{"compound": "MoBr3", "space_group": "Pmmn", "method": "HSE06", "volume per atom [Å^3/atom]": 37, "experiment": "volume = 28.70 Å³/atom (298 K, diffraction)"}
{"compound": "alpha-La2S3", "method": "B3LYP", "volume per atom [Å^3/atom]": 26, "experiment": "volume = 25.78 Å³/atom (diffraction)"}
{"compound": "Bi2Ge3O9", "space_group": "#176", "method": "r2SCAN+D4", "volume per atom [Å^3/atom]": 15, "experiment": "volume = 14.86 Å³/atom (diffraction)"}
{"compound": "GaZrPd2", "space_group": "#225", "method": "rVV10", "volume per atom [Å^3/atom]": 17}
{"compound": "double perovskite NbAlCa2O6", "method": "RPBE", "volume per atom [Å^3/atom]": 12}
{"compound": "scheelite-type ZrGeO4", "method": "optB86b-vdW", "volume per atom [Å^3/atom]": 11, "experiment": "volume = 10.41 Å³/atom (diffraction)"}
{"compound": "β-K2SO4-type Tl2SeO4", "method": "LDA", "remark": "it relaxed far from the starting structure", "volume per atom [Å^3/atom]": 17, "experiment": "volume = 18.91 Å³/atom (diffraction)"}
{"compound": "D019 Mg0.75Cd0.25", "method": "RPBE", "volume per atom [Å^3/atom]": 23}
{"compound": "TaTlS3", "space_group": "#62", "method": "r2SCAN+rVV10", "volume per atom [Å^3/atom]": 23, "experiment": "volume = 22.97 Å³/atom (diffraction)"}
{"compound": "Ba2ZnWO6", "space_group": "Fm-3m", "method": "r2SCAN", "volume per atom [Å^3/atom]": 13, "experiment": "volume = 13.37 Å³/atom (diffraction)"}
{"compound": "schreibersite (Fe3P)", "method": "HSE06", "volume per atom [Å^3/atom]": 13}
{"compound": "RbH2PO4", "space_group": "#122", "method": "HSEsol", "volume per atom [Å^3/atom]": 13, "experiment": "RbH2PO4 (Fdd2): volume = 13.04 Å³/atom (diffraction)"}
{"compound": "TaCl3", "space_group": "#12", "method": "PET-OMat (a learned potential that was trained on PBE), at its own relaxed structure and not DFT's", "volume per atom [Å^3/atom]": 27, "experiment": "TaCl3 (Fd-3m): volume = 41.17 Å³/atom (diffraction)"}
{"compound": "ThSi", "space_group": "Pnma", "method": "r2SCAN+rVV10", "volume per atom [Å^3/atom]": 24, "experiment": "volume = 24.08 Å³/atom (diffraction)"}
{"compound": "CsCl-type AlRu", "method": "PBEsol", "volume per atom [Å^3/atom]": 13, "experiment": "volume = 13.39 Å³/atom (diffraction)"}
{"compound": "yellow-phase SnCsI3", "space_group": "#62", "method": "PBE", "volume per atom [Å^3/atom]": 47, "experiment": "volume = 43.59 Å³/atom (300 K, diffraction)"}